Crystal & Space group & Case & Functional & Remark & Highest zone-center phonon frequency [cm⁻¹] & measured \\
\hline
ordered ZrS$_{0.25}$Se$_{1.75}$ & P3m1 & - & rVV10 & without LO-TO splitting & 296 & - \\
BaFe$_{2}$C$_{2}$ & I4/mmm & biaxially strained by +1.5% in the (001) plane & SOGGA & without LO-TO splitting & 628 & - \\
moganite (SiO$_{2}$) & - & (010) plane strained biaxially by +1.5%, remaining dimensions unchanged & r2SCAN & without LO-TO splitting & 1205 & unstrained SiO2 (P42/mnm): highest zone-centre phonon 966.2 cm⁻¹ (Raman) \\
Zr$_{2}$TiAg & P4$_{2}$/mmc & - & PET-MAD-S 1.6 (machine-learned potential) & without LO-TO splitting & 244 & - \\